Calculations on NaFeN [P6₃mc, no. 186] (+1% biaxial strain in the (10-10) plane) with PBE (remark: without LO-TO splitting) yield a highest optical phonon frequency at Γ of 665 cm-1.

Calculations on GaAl₄BN₆ [Cm, no. 8] with PBE yield a formation energy of -1.06 eV atom⁻¹.

With PBE, we obtain for Al₂SeS [Pmn2₁, no. 31] (-1.6% uniaxial strain along [100]) a longest Se–X distance (X = first-shell neighbor) of 2.466 Å and a mean transverse normal strain of 0.335 %.

Calculations on GeSi2N4 [Cc] (-1.6% uniaxial strain along [010]) with GFN1-xTB (tight binding) yield a strain energy per atom of 2.047 meV/atom and a uniaxial stress (tension positive) of -3.746 GPa.

Calculations on WSSe [P3̄m1, no. 164] (+1.5% biaxial strain in the (0001) plane) with PBE+D3(BJ) yield a calculated direct gap Eg,dir of 1.526 eV. Experimentally, WSSe (alloy, P63/mmc) has an optical gap of 1.77 eV (1 layer, micro-photoluminescence peak).

With LDA, we obtain for PdFe [Pm3̄m, no. 221] (remark: not the ground state; without LO-TO splitting) a highest optical phonon frequency at Γ of 183 cm-1.

With GW (G0W0 from PBE), we obtain for diamond cubic silicon a calculated energy gap of 1.14 eV. In the lab, Si (Fd-3m) shows a band gap of 1.11 eV (diamond structure).

With PBE, we obtain for Ge5Si [I-4m2] a cell volume per atom of 23.3 Å^3/atom.

Calculations on antifluorite dipotassium sulfide with revPBE yield a calculated direct gap Eg,dir of 2.765 eV.

With PET-OMat-S (machine-learned potential), we obtain for TaAg [Cmmm, no. 65] (on the lattice of WAg) (remark: without LO-TO splitting) a highest optical phonon frequency at Γ of 179 cm-1.

Calculations on AuZn₃ [Pm3̄m, no. 221] (on the lattice of AuCu3) with PBEsol yield a mean NN distance of 2.626 Å and a mean Zn-site bond distance (CN = 12) of 2.626 Å.

With PBE+U, we obtain for SrSnTi2O6 [P4/mmm] a cell volume per atom of 12.5 Å^3/atom.

With PBE, we obtain for CdZnW₂O₈ [P2, no. 3] (remark: doubtful) an orientationally averaged effective hole mass (harmonic average) of 2.232 mₑ.

With PBE, we obtain for B1 yttrium monosulfide a cell length a of 5.521 Å, a mass density of 4.775 g/cm3 and a mean NN distance of 2.760 Å. As measured, YS (Fm-3m) has a = 5.466 Å (NaCl type) and a density of 4.92 g/cm³ (cubic).

With PBEsol, we obtain for Cd₅S₄Te [R3̄m, no. 166] a mass density of 6.430 g/cm3, a mean NN distance of 2.730 Å, a cell length a of 3.885 Å, a c-axis length of 48.48 Å and a mean Cd-site bond distance (CN = 6) of 2.768 Å.

With PBEsol, we obtain for Si₄CGe₃ [Amm2, no. 38] (+0.8% uniaxial strain along [010]) a longest Si–X distance (X = first-shell neighbor) of 2.311 Å and a mean transverse normal strain of -0.218 %.